DFT results

Within PBEsol, the (10-10) face of trigonal CrPtSb2 (P-3m1, trigonal) (10.7 Å thin film) is found to have a surface energy of 0.8 J/m².

monoclinic ordered Ga0.5Al0.5Sb (Cm, monoclinic) was studied in PET-OMAD-S (machine-learned potential), where its volume equals 29 Å³ per atom.

hexagonal ordered Ta0.5Nb0.5C (P-6m2, hexagonal) was studied in PBE, where its bulk modulus equals 280 GPa.

Neutral interstitial copper in hexagonal ordered W0.75Mo0.25S2 (P-6m2, hexagonal) (periodic cell with 48 atoms) was studied in PBE+D3(BJ), where its calculated widest gap near the Fermi level equals 0.519 eV and its calculated gap between filled and empty levels equals 0.000 eV. Experiment gives W0.75Mo0.25S2 (alloy, P63/mmc) an optical gap of 1.9 eV (1 layer, reflectance contrast at room temperature).

The (111) face of α′-InAg3 (7.3 Å thin film) was studied in PBE, where its density of states within about 0.2 eV of the Fermi level equals 0.452 states/eV per atom.

Within PBE, the (010) face of monoclinic NiPtFe2 (C2/m, monoclinic) (5.4 Å thin film) is found to have a net moment of 1.7 μB per atom.

Y substituting for Ca (site 1 of 2) in Ca2WMoO8 (C2) (1 in 4) was studied in PBE, where its lattice constant a equals 7.447 Å, its lattice constant b equals 11.39 Å, its lattice constant c equals 5.263 Å, its mean distance from the doped site to its 8 nearest neighbours equals 2.395 Å and its change in volume per atom equals -2.173 %.

monoclinic AlSc2N3 (P2/m, monoclinic) was studied in PBE, where its bulk modulus equals 206 GPa.

Within HSEsol, the (001) face of FeSi-type ruthenium monosilicide (9.4 Å thin film) (remark: doubtful: the k-mesh, or the interpolation on it, may be too coarse) is found to have a work function of 4.9 eV.

The (100) face of tetragonal CdKSb (P4/nmm, tetragonal) (4.8 Å thin film) was studied in PBEsol, where its electron affinity equals 2.4 eV.

A gallium atom occupying a silicon lattice site (site 1 of 2) in alpha-silicon nitride (1/12 substitution) was studied in PBEsol, where its lattice constant a equals 7.848 Å, its lattice constant c equals 5.654 Å, its mean distance from the doped site to its 4 nearest neighbours equals 1.878 Å and its change in volume per atom equals 2.107 %.

Within PBE, the (001) face of monoclinic ReCsN2F2 (C2/c, monoclinic) (9.2 Å thin film) is found to have an ionization potential of 5.2 eV.